DFT (PBE) gives CuAl2-type Ta2Ni a D_calc of 14.79 g cm⁻³, an average distance from each atom to its closest neighbor of 2.572 angstrom, a unit-cell parameter a of 6.232 angstrom, a lattice parameter c of 4.863 angstrom and a ⟨d⟩ from the Ni site to its 10 NNs of 2.600 angstrom. Experiment gives Ta2Ni (I4/mcm) a = 6.216, c = 4.872 Å (diffraction).